Mg(HSO$_4$)$_2$·H$_2$O (C2/c)
functional: r²SCAN+rVV10
volume: 10 Å³/atom
expt.: MgH4S2O9 (P21/c): volume = 10.22 Å³/atom (diffraction)

Cs$_2$HfTe$_3$ (Cmcm)
functional: PBE
volume: 47 Å³/atom

Cs$_2$Li$_2$Al$_3$Cl$_{13}$ (P1)
functional: r²SCAN+rVV10
volume: 26 Å³/atom

LaIn$_7$ (P4/mmm)
functional: r2SCAN
volume: 27 Å³/atom

Mg$_2$Ni$_6$B (Fm$\bar{3}$m)
functional: r2SCAN
volume: 11 Å³/atom

Cu$_2$SiSe$_3$ (Imm2)
functional: HSE06
volume: 21 Å³/atom

FeVO4 (C2221)
functional: r²SCAN+U
volume: 21 Å³/atom
expt.: FeVO4 (Cmcm): volume = 11.86 Å³/atom (diffraction)

Li$_5$Nd$_3$C$_2$ (P4/mmm)
functional: r²SCAN+rVV10
volume: 23 Å³/atom

SCl$_2$·H$_2$O (P2$_1$)
functional: r²SCAN+D4
volume: 19 Å³/atom

LiCoNiSi (F$\bar{4}$3m)
functional: r2SCAN
volume: 10 Å³/atom

BaCl$_3$ (Pm$\bar{3}$m), non-spin-polarized
functional: PBE
volume: 27 Å³/atom

ScTiPt$_2$ (Fm$\bar{3}$m)
functional: PBE
volume: 17 Å³/atom

CsCl-type ScCo
functional: PBE
volume: 15 Å³/atom
expt.: volume = 15.55 Å³/atom (diffraction)

KLi$_2$TaS$_4$ (Ama2)
functional: r²SCAN+rVV10
volume: 26 Å³/atom

BaNiF$_5$ (P4/mmm)
functional: r²SCAN+U
volume: 15 Å³/atom

MgFeAs (Pnma)
functional: r2SCAN
volume: 16 Å³/atom

Ca$_2$PbSnTe$_4$ (P4/mmm)
functional: r2SCAN
volume: 33 Å³/atom

Rb$_2$CuCl$_4$·2H$_2$O (P4$_2$/mnm)
functional: r²SCAN+rVV10
volume: 17 Å³/atom
expt.: volume = 17.81 Å³/atom (diffraction)

Th2Ta3O11 (Cm)
functional: r2SCAN
volume: 14 Å³/atom

Ag2HgSnSe4 (Pmn21)
functional: r²SCAN+rVV10
volume: 28 Å³/atom
expt.: volume = 27.13 Å³/atom (diffraction)

HfZrI$_4$ (P2$_1$/m)
functional: r²SCAN+rVV10
volume: 32 Å³/atom

CrTcI$_6$ (P4$_2$/m)
functional: r²SCAN+rVV10
volume: 36 Å³/atom

potassium chromite (KCrO$_2$) (R$\bar{3}$m)
functional: r2SCAN
volume: 12 Å³/atom
expt.: volume = 11.97 Å³/atom (diffraction)

TiMn$_6$Ga$_2$Ge$_4$ (P6/mmm)
functional: r2SCAN
volume: 14 Å³/atom